Task: estimate the HSE06@PBE result for ordered SnS₀.₅Se₀.₅ (#38) (remark: doubtful: the k-points may have missed a band edge, or a crossing of bands).
Answer: theoretical VBM–CBM gap 0.58 eV

Experimentally, bulk GeTe (R3m) has an optical gap of 0.5 eV.
Q: What does DFT-LDA give for alpha-GeTe(112̄0) (#160) (4.2 Å thick)?
A: The theoretical VBM–CBM gap is 0.62 eV.

Q: What does DFT (PBE) give for ordered Mg₂Si₀.₇₅Ge₀.₂₅ (#221) (remark: doubtful: the gap is so narrow that the bands may be crossed or inverted)?
A: The theoretical VBM–CBM gap is 0.08 eV.

Q: What does HSE06@PBE give for the (11-20) surface of GaAlAsSb (P3m1) (4.2 Å film)?
A: The theoretical VBM–CBM gap is 2.24 eV.

Experimentally, bulk HfS3 (ZrSe3 type, P21/m) has an optical gap of 2.8 eV (optical absorption).
Task: estimate the HSE06@PBE result for a sheet of HfS3 (P21/m) (1 layer).
Answer: theoretical VBM–CBM gap 2.03 eV

Q: What does HSE03 give for TiGeO₄(010) (#65) (16.3 Å thick)?
A: The theoretical VBM–CBM gap is 2.34 eV.

Task: estimate the DFT (PBEsol) result for the (010) surface of Hf3Zr2C5 (Immm) (6.9 Å film).
Answer: theoretical VBM–CBM gap 0.00 eV

Q: What does DFT (PBEsol) give for Si₃GeSn₂(112̄0) (#156) (slab thickness 6.2 Å, H-passivated)?
A: The theoretical VBM–CBM gap is 1.40 eV.

Measurements on Mg0.5Zn0.5O (alloy) find a band gap of 4.5 eV (film).
Task: estimate the DFT (PBEsol) result for ordered Mg₀.₅Zn₀.₅O(100) (#65) (11.6 Å thick).
Answer: theoretical VBM–CBM gap 0.00 eV

In the lab, CaTiO3 (Pnma) shows a band gap of 3.51 eV (powder, 295 K, UV-vis).
Q: What does DFT (PBEsol) give for cubic CaTiO₃ (#221)?
A: The theoretical VBM–CBM gap is 1.89 eV.

Task: estimate the DFT-LDA result for HfNb3O8 (Pmmm).
Answer: theoretical VBM–CBM gap 0.00 eV

Task: estimate the DFT (PBE) result for PdPtTe₂(112̄0) (#164) (8.4 Å thick).
Answer: theoretical VBM–CBM gap 0.00 eV

Q: What does r2SCAN meta-GGA give for AuCuSn₈(100) (#21) (13.3 Å thick)?
A: The theoretical VBM–CBM gap is 0.00 eV.

Q: What does HSE06@PBE give for the (10-10) surface of MgS (P63mc) (10.3 Å film)?
A: The theoretical VBM–CBM gap is 3.61 eV.

Task: estimate the DFT-LDA result for a (0001)-cut slab of Fe (roughly 10 Å in thickness, outermost Fe sites occupied by Co) (remark: doubtful).
Answer: theoretical VBM–CBM gap 0.00 eV

When ZrSe3 (P21/m) is measured, the optical gap is 1.25 eV (ZrSe3 type).
Q: What does rev-vdW-DF2 give for ZrSe₃ (#11) (remark: doubtful: the gap is so narrow that the bands may be crossed or inverted)?
A: The theoretical VBM–CBM gap is 0.04 eV.